Computed values

We ran WC on Sr2Au3AlPb4 (P-4m2) (on the lattice of Sr2Au3AlGe4) and found that its density of states within about 0.2 eV of the Fermi level is 0.324 states/eV per atom.

When Mn4CoIr3 (I4/mmm) is calculated with PBEsol, the volume is 13 Å³ per atom.

We ran r2SCAN on a nanosheet of ZrS2 and found that its electron affinity is 5.2 eV.

When AgCd2AlSe4 (Amm2) is calculated with LDA, the theoretical band gap is 0.0 eV.

When TeAsI (P21/m) is calculated with sX-LDA, the theoretical band gap is 1.0 eV.

We ran HSE06 on VSi (P213) and found that its bulk modulus is 202 GPa.

When Ba3YZn4 (P4/mmm) is calculated with r2SCAN, the density of states within about 0.2 eV of the Fermi level is 0.753 states/eV per atom.

We ran r2SCAN on B5AlN4P2 (R3) and found that its volume is 9 Å³ per atom.

Experiment gives LiCl (P63mc) a = 3.852, c = 6.118 Å (film, 223 K, powder X-ray diffraction). Experiment gives LiCl (cubic, Fm-3m) a density of 2.07 g/cm³ (298 K). When LiCl (P63mc) is calculated with PBEsol, the density is 1.749 g/cm³, the mean distance to the nearest neighbour is 2.355 Å, the lattice constant a is 3.882 Å, the lattice constant c is 6.167 Å and the shortest distance from Li to another atom is 2.355 Å.

We ran PBEsol+DMFT on Sc2ZrNiCu2Al3 (Amm2) (+0.75% biaxial strain in the (100) plane) and found that its largest lasting moment of a d shell in the paramagnet is 0.021 μB, its largest instantaneous moment of a d shell is 0.957 μB and its mass enhancement of the quasiparticles is 1.017.

When GeClF3 (Cmc21) (at 3 GPa) is calculated with r2SCAN+D3(BJ), the volume is 16 Å³ per atom.

We ran HSE06 on CaCrRh2 (P4/mmm) (at 12 GPa) and found that its density of states within about 0.2 eV of the Fermi level is 0.443 states/eV per atom, its spin polarisation near the Fermi level is 34.26 % and its largest spin moment on one atom is 2.927 μB.

When BaBi (P-6m2) is calculated with LDA, the volume is 43 Å³ per atom.

Experimentally, ZrSi (Cmcm) has a volume of 17.49 Å³/atom (diffraction). We ran optB88-vdW on ZrSi (Cmmm) and found that its volume is 18 Å³ per atom.

We ran r2SCAN on YMn3Ga9 (C2/m) (+3% uniaxial strain along [001], other dimensions held) and found that its theoretical band gap is 0.0 eV.

We ran r2SCAN on PbCdSe2 (P63mc) (-4.5% uniaxial strain along [11-20]) and found that its volume is 30 Å³ per atom.

We ran r2SCAN on Ru2Co2Ag (I4mm) (on the lattice of Ru2Co2Cu) (remark: doubtful) and found that its shear modulus (Hill average) is 114.9 GPa, its Young's modulus (Hill average) is 305.2 GPa, its elastic constant C11 is 455.0 GPa, its elastic constant C12 is 166.2 GPa, its elastic constant C13 is 265.3 GPa and its elastic constant C33 is 360.0 GPa.

When Ag2CuSiO4 (I-4) is calculated with LDA, the magnetic moment is 0.1 μB per atom.

We ran r2SCAN+D3(BJ) on Al4Se3S (P3m1) and found that its volume is 24 Å³ per atom.

When Fe2Co4Si3Ge (Pmm2) (-1% uniaxial strain along [001]) is calculated with PBEsol+DMFT, the largest lasting moment of a d shell in the paramagnet is 1.763 μB and the largest instantaneous moment of a d shell is 2.264 μB.

We ran PBEsol on Na2HF (P4/mmm) and found that its formation energy is -1.5 eV per atom.

Experimentally, unstrained Ag3AsO4 (P-43n) has a volume of 14.31 Å³/atom (diffraction). When Ag3AsO4 (R3c) (-0.5% uniaxial strain along [11-20]) is calculated with HSE06, the volume is 15 Å³ per atom.

When Ga2AlB2As5 (R3m) (R3m order with 30% unlike pairs) is calculated with MGGAC, the electron effective mass is 0.23 electron masses.

When MoSiGe (P3212) is calculated with HSE06, the theoretical band gap is 0.5 eV.